Within DFT (r2SCAN), LuFe10Si2 (C2/m) is found to have a bulk modulus B of 136 GPa.
Within r²SCAN+rVV10, LaGaOS2 (Pbcm) is found to have a formation enthalpy of -2.2 eV per atom.
BeGeN2 (Pna21) was studied in hybrid DFT (HSE06), where its calculated minimum vertical gap between the valence and conduction bands equals 4.97 eV and its calculated band gap with SOC equals 4.96 eV. When BeGeN2 (Pmc21) is measured, the band gap is 4.9 eV (powder, diffuse reflectance).
Within DFT (r2SCAN), the (001) surface of SrNiGe (Pnma) is found to have a r²SCAN ΔE_ads(O) of -1.24 eV, a r²SCAN ΔE_ads(N) of -0.22 eV and a r²SCAN adsorption energy difference ΔE_N* − ΔE_O* of 1.027 eV.
Within DFT (r2SCAN), RbCO2N6 (P-1) is found to have an atomic volume of 14 Å^3/atom. When it is measured, the volume is 13.90 Å³/atom (173 K, diffraction).
Within r²SCAN+rVV10, the I interstitial (I_i) in ordered ZnTe0.75Se0.25 (P-43m) is found to have an interstitial iodine binding energy of -2.90 eV, a volume occupied by a single inserted I atom of 44.3 Å3 and a net cell magnetic moment change ΔM for one added I atom of 1 μB.
Within PET-MAD, a (102)-oriented surface of LaNiAsO (P4/nmm) is found to have a MLIP molecular adsorption energy of H2 (MLIP-relaxed structures) of -0.11 eV.
Within r²SCAN+rVV10, Ag4Ga (I4/m) is found to have a theoretical density of 9.98 g/cc, an energy relative to competing phases of 22 meV atom⁻¹, an E_coh of 3.14 eV per atom and a DOS(EF) of 0.26 per eV per atom.
La2Pd5Cu5 (Pmmm) was studied in DFT (r2SCAN), where its atomic volume equals 17 Å^3/atom.
KDyTe2 (R-3m) was studied in optB86b-vdW (remark: 4f moments left out), where its net magnetization equals 0.0 μB per atom.
Within r²SCAN+rVV10, Fe2TiSi (Fm-3m) is found to have an atomic volume of 11 Å^3/atom.
The Co interstitial (Co_i) in ordered Ba0.5Sr0.5O (R-3m) was studied in the study of a defect (r²SCAN, against HSE06's band edges), where its defect formation energy for a midgap Fermi level, minimized over the allowed atomic chemical potentials equals 1.90 eV and its interstitial formation energy at mid-gap (elemental reference) equals 1.90 eV.
Sc7WB24O48 (P1) was studied in DFT (r2SCAN) (remark: the magnetic order is undecided), where its net magnetization equals 0.0 μB per atom.
NiAs2O6 (P-31m) was studied in DFT (r2SCAN), where its elongation of the equilibrium crystal habit equals 1, its E_f of a 5 nm nanoparticle equals -1.223 eV per atom and its Wulff crystal sphericity equals 0.92.
The (11-2) surface of Pd13Ge2 (P-1) was studied in the study of adsorption in HSE06+D4 (starting from r²SCAN's structures), where its energy change on hydrogen adsorption using the HSE06 hybrid functional with Grimme's D4 dispersion equals -1.02 eV, its energy change on sulfur adsorption using the HSE06 hybrid functional with Grimme's D4 dispersion equals -2.13 eV and its E_ads(H) − E_ads(S) (HSE06+D4) equals 1.11 eV.
Within DFT (r2SCAN), LaMg8Al4 (I4/mmm) is found to have an atomic volume of 21 Å^3/atom.
ScIn3N4 (Cm) was studied in a fit to the RPA's screening (on r²SCAN's bands), where its reciprocal screening length equals 1.34 Å⁻¹.
LiCuFeO4 (Imma) was studied in DFT (r2SCAN), where its atomic volume equals 10 Å^3/atom.
A neutral O vacancy in Mg2Ge3O8 (C2/m) was studied in DFT (r2SCAN), where its net moment change per monovacancy (ΔM_vac) equals 0.00 μB.
Within HSE06, as a correction to r²SCAN+rVV10, a (100)-oriented surface of HgZn2Te3 (Imm2) is found to have a HSE06-calculated ionization energy (IE) of 5.42 eV and an EA (HSE06, most stable surface) of 3.91 eV.
Within DFT (r2SCAN), interstitial H in Ca2GaSn (Amm2) is found to have an interstitial hydrogen binding energy of 0.25 eV, a volume occupied by a single inserted H atom of 0.7 Å3 and a net cell magnetic moment change ΔM for one added H atom of 0.00 μB.
Within DFT (r2SCAN), BaCaFeN2 (C2/m) is found to have a formation enthalpy of -0.8 eV per atom.
Within DFT (r2SCAN), α-thorium silicate is found to have an atomic volume of 13 Å^3/atom. Measurements on ThSiO4 (I41/amd) find a volume of 13.39 Å³/atom (diffraction).
The (021) surface of AgMoO2(AsO4) (P212121) was studied in DFT (r2SCAN), where its surface energy σ equals 0.4 J/m^2.